Crystal; Space group; Case; Theory; Remark; Result; measured
NbHf2VC4; Pmmm; under biaxial strain of -3% in the (001) plane; MACE-MPA-0 (machine-learned potential); -; mean atomic volume 11.0 Å^3/atom; -
WMoS2Se2; P-6m2; -; GFN1-xTB (tight binding); doubtful: it relaxed to a cell whose proportions differ from the given one's by over 8%; calculated E_g (direct) 0.521 eV; WMoS2Se2 (alloy, P63/mmc): optical gap 1.74 eV (nanostructure, UV-Vis absorbance)
SnSi3O8; Pmm2; -2% uniaxial strain along [001]; PBE; -; electron band mass 0.35 mₑ; -
ordered Ge0.5Si0.5O2; Cmmm; -1.5% strain applied along the [100] axis; PBEsol; -; "unit-cell edge length a 5.971 Å; cell parameter along the b axis 6.121 Å; cell length c 2.800 Å; crystal density 5.345 g/cm3; ⟨d_NN⟩ 1.796 Å; shortest bond length from Si to its first coordination sphere 1.770 Å"; -
Al2Nb3Mo3C4; P-3m1; -; LAK; -; calculated energy gap 0.00 eV; -
LiK2As; P63/mmc; -; PBEsol; -; reciprocal of the direction-averaged inverse hole effective mass 0.810 mₑ; -
SbGaSe2Te; R3m; -; LDA; doubtful: it includes the strain energy of another functional's geometry; enthalpy of formation -0.24 eV/atom; -
HfZr3Ti2N6; Amm2; +3% biaxial strain in the (001) plane; PBEsol; -; mean atomic volume 11.6 Å^3/atom; -